First-principles data

When substitutional aluminum on the indium site (site 1 of 2) in GaIn4N6Sc (No. 143) (1/12 substitution) is calculated with HSE06, the computed maximum gap around the Fermi energy is 2.085 eV and the computed energy separation between the highest filled and lowest empty states is 2.085 eV. We ran HSE06 on substitutional cadmium on the titanium site in tetragonal strontium titanium trioxide (No. 140) (1/8 substitution) (remark: doubtful: the cell isn't fully relaxed) and found that its computed maximum gap around the Fermi energy is 2.678 eV, its computed energy separation between the highest filled and lowest empty states is 0.000 eV, its total spin moment per cell is 0.500 μ_B and its maximum atom-resolved spin moment is 0.048 μ_B. In experiments on undoped SrTiO3 (perovskite, I4/mcm), the band gap is 3.22 eV (single crystal, 8 K, photoluminescence). When a neutral hydrogen monovacancy in BrHIY (No. 160) (28-atom host supercell) is calculated with rev-vdW-DF2, the computed maximum gap around the Fermi energy is 1.903 eV and the computed energy separation between the highest filled and lowest empty states is 0.516 eV. We ran HSE12s on a neutral thallium monovacancy (14-fold site) in Cl5FeTl3 (No. 69) (36-atom host supercell) (remark: doubtful) and found that its computed maximum gap around the Fermi energy is 3.321 eV.